Computed values

| Formula | Symmetry | Case | Method | Remark | Result | lab value |
|---|---|---|---|---|---|---|
| LaLuRh6B4 | P6/mmm | - | SevenNet-0 (machine-learned potential) | - | V/N 13.5 Å3/atom | - |
| Bi2Sb2S3Te3 | Cm | 2D slab, thickness of 2 layers | PBE+D3(BJ) | - | avg. NN distance rNN 2.821 Å; thickness d from the bottommost to the topmost atom 16.97 Å; average spacing between neighboring layers 9.701 Å | - |
| SrCu2Ga | R-3m | - | PBE | - | DOS near EF (about ±0.2 eV) 0.489 states/eV per atom; average electron speed at the Fermi level 6.142 10⁵ m/s | - |
| ScIn3Al2N6 | Cm | - | PBE | - | theoretical width of the largest electronic gap close to EF 1.275 eV; theoretical gap between the highest occupied and lowest unoccupied levels 1.275 eV | - |
| alpha-Ga2O3 | R-3c | (10-11) surface, 4.1 Å film | PBE | - | theoretical lowest direct band-gap energy E_dir 2.399 eV | bulk Ga2O3 (α (corundum), R-3c): smallest direct gap 5.3 eV |
| Sc2Ge2S5 | P-3m1 | - | HSE03 | - | theoretical band gap 1.24 eV | - |
| HfZr3Si3Ge | Pm | - | PBE | - | V/N 17.9 Å3/atom | - |
| ZnSnO3 | C2/m | - | PBE | - | ΔHf -1.54 eV/atom | - |
| Co2Cu | P-3m1 | - | MEAM (force field) | - | V/N 11.4 Å3/atom | - |
| GaAl6As7 | Cm | neutral As vacancy defect (site 3 of 7), calculated in a cell of 42 atoms | PBE | doubtful: the moment doesn't fit the electron count, so bands are partly filled on this k-mesh | cell spin magnetic moment 0.758 μB; maximum spin magnetic moment on a single atom 0.062 μB | - |
| Ni3PtSi4 | Pm | - | r²SCAN+rVV10 | - | DOS near EF (about ±0.4 eV) 0.271 states/eV per atom | - |
| SiSSe | P3m1 | 2D slab, 1-layer slab | MACE-MPA-0+D3(BJ) (machine-learned potential) | - | cleavage energy 0.38 J m-2 | - |
| CuO | P42/mmc | - | PBEsol | - | V/N 10.7 Å3/atom | CuO (C2/c): volume 10.13 Å³/atom (diffraction) |
| HfZrSSe3 | P3m1 | Bi substitutional on Se (site 1 of 3), 1 of 12 replaced | LDA | doubtful | cell spin magnetic moment 0.001 μB; maximum spin magnetic moment on a single atom 0.001 μB | - |
| SnSSe | P3m1 | sheet, 1 layer | r²SCAN+rVV10 | doubtful | ionization potential 6.60 eV | - |
| MoSnSi | P3212 | - | r2SCAN | - | theoretical width of the largest electronic gap close to EF 0.282 eV; theoretical gap between the highest occupied and lowest unoccupied levels 0.282 eV | - |
| Al2NP | R3m | neutral N vacancy defect, calculated in a cell of 28 atoms | r2SCAN | - | mean outward relaxation of the nearest neighbours around the defect 0.082 Å; maximum host-atom displacement 0.481 Å | - |
| Na2HgO2 | I4/mmm | - | PBE | - | lattice constant a 3.468 Å; c-axis lattice parameter 13.51 Å | a = 3.413, c = 13.3 Å (diffraction) |
| vacancy-ordered double perovskite Cs2SnI6 | - | - | PBE+D3 | - | theoretical band gap 0.16 eV | - |
| CsKAg4Cl4IBr | Pm | neutral H interstitial, relative to the pure elements, supercell of 24 atoms | PBEsol | - | formation energy 1.01 eV | - |
| PtPdTe2Se2 | Pm | I substitutional on Te (next to 2 Pd and 1 Pt), 1 of 8 replaced | r2SCAN | - | substitution energy 0.39 eV | - |
| In4NPAs2 | R3m | (11-20) surface, 10.2 Å film | r2SCAN | - | theoretical lowest direct band-gap energy E_dir 0.595 eV | - |
| Al5PAs3Sb | R3m | (11-20) surface, 6.1 Å film | LDA | doubtful: it includes the strain energy of another functional's geometry | E_surf 0.89 J m-2 | - |
| Zr2SiGe(010) | Pmn21 | 7.0 Å thick film | r2SCAN | doubtful: it includes the strain energy of another functional's geometry | E_surf 2.15 J m-2 | - |
| AgAlTe2 | I-42d | - | r2SCAN | - | density ρ 5.277 g cm⁻³; avg. NN distance rNN 2.675 Å; lattice constant a 6.370 Å; c-axis lattice parameter 12.10 Å; mean bond length at the Al site for 4-fold coordination 2.634 Å | a = 6.309, c = 11.85 Å (chalcopyrite, 298 K) |
| AlSc2N3 | I4/mmm | (001) surface, 6.5 Å film | r2SCAN | - | avg. NN distance rNN 2.047 Å; film thickness t from the outermost nuclear positions 4.140 Å; smallest interatomic separation 2.023 Å | - |
| Ta3MoCo2 | Fmm2 | - | r2SCAN | - | DOS near EF (about ±0.2 eV) 0.819 states/eV per atom | - |
| Mg3Li2Au | P-3m1 | - | PBEsol | - | ΔHf -0.32 eV/atom | - |
| Sn3Si5 | P1 | - | LDA | - | DOS near EF (about ±0.4 eV) 0.178 states/eV per atom | - |
| Sr2ZrTiO6 | I4/m | neutral Zr on the Sr site, relative to the pure elements, supercell of 40 atoms | PBEsol | doubtful | formation energy 2.39 eV | - |
| Ge2SbAuTe5 | P3m1 | - | rVV10 | - | DOS near EF (about ±0.4 eV) 0.534 states/eV per atom | - |
| Ga4SbAs3 | P-43m | - | PET-OMat-S (machine-learned potential) | - | frequency of the highest optical mode at Γ in the computed cell 239.6 cm⁻¹; mixing enthalpy with respect to F-43m GaAs and F-43m GaSb 22.62 meV per atom | - |